Computed values

Measurements on unstrained Ca2Nb2O7 (Pna21) find a volume of 12.73 Å³/atom (293 K, diffraction). MACE-MPA-0 (machine-learned potential) gives Ca2Nb2O7 [C2/m] (-1% biaxial strain in the (001) plane) a mean atomic volume of 17 Å3/atom.
r2SCAN gives spinel MgTi2O4 (+1.2% axial strain in the [111] direction) a mean atomic volume of 11 Å3/atom.
HSE06 gives orthorhombic silver thioarsenate [Pmn2_1] (under biaxial strain of +2% in the (100) plane) a calculated minimum direct band gap of 1.628 eV, a direction-averaged hole mass m_h (harmonic mean) of 0.891 m0, a strain energy per atom of 4.246 meV per atom and an average in-plane stress (tensile positive) of 1.506 GPa.
Measurements on CdTe (F-43m) find a shear modulus of 14.2 GPa and a Young's modulus of 37.3 GPa. PET-MAD-S 1.6 (machine-learned potential) predicts that wurtzite cadmium telluride [P6_3mc] has a modulus of rigidity (Hill average) of 13.28 GPa, a Hill-averaged Young's modulus of 35.68 GPa, a single-crystal elastic constant C11 of 57.19 GPa, a single-crystal elastic constant C12 of 30.60 GPa, a single-crystal elastic constant C13 of 25.37 GPa and a single-crystal elastic constant C33 of 64.83 GPa.
r2SCAN gives orthorhombic RhCoPtAl [Pmmm] (up-up-down spin configuration) (remark: doubtful: it relaxed to a cell whose proportions differ from the given one's by over 8%) a calculated bandgap of 0.0 eV.
r2SCAN predicts that monoclinic hexaindium heptasulfide [P2_1/m] (-1.6% axial strain in the [010] direction) has a largest In–ligand distance in the first coordination shell of 3.080 Å and an average Poisson strain of 0.477 %.
HSE06 predicts that orthorhombic LiCa5Ag5Sn [Imm2] has a mean atomic volume of 25 Å3/atom.
In the lab, unstrained HgO (Imm2) shows a volume of 16.13 Å³/atom (diffraction). PET-OMat-S+D3(BJ) (machine-learned potential) predicts that trigonal mercuric oxide [P3_221] (under biaxial strain of +0.75% in the (10-10) plane) has a mean atomic volume of 17 Å3/atom.
r2SCAN predicts that CaLaY2Te4 [P2/m] has a near-Fermi-level density of states (DOS, window half-width ≈ 0.4 eV) of 0.526 states/eV per atom.
r2SCAN predicts that ScLuZr6 [P-6m2] has an enthalpy of formation of 0.0 eV per atom.
SevenNet-l3i5 (machine-learned potential) predicts that triclinic SrAu2BiF8 [P-1] has a mean atomic volume of 17 Å3/atom.
LDA gives Ir2Co7Ni [P3m1] (at 10 GPa) a near-Fermi-level density of states (DOS, window half-width ≈ 0.2 eV) of 1.151 states/eV per atom, an electron spin polarization in an energy window around E_F of -6.63 % and a max. atomic spin moment m_s of 1.572 Bohr magnetons.
optB86b-vdW predicts that tetragonal carbon disulfide [P4_2/mnm] has a calculated minimum direct band gap of 2.741 eV.
HISS gives triclinic C8H26Al2N4 [P-1] a calculated minimum direct band gap of 5.745 eV.
PET-MAD-S 1.6 (machine-learned potential) gives trigonal CsCdBiBr6 [P-31c] (remark: without LO-TO splitting) a highest optical phonon frequency at Γ of 174 cm-1.
LDA predicts that tetragonal Co2FePd [P4/nmm] has a polycrystalline P-wave velocity of 5.907 km s⁻¹, an isotropic aggregate V_S of 2.931 km s⁻¹ and an elastic Debye temperature θ_D of 434.7 K.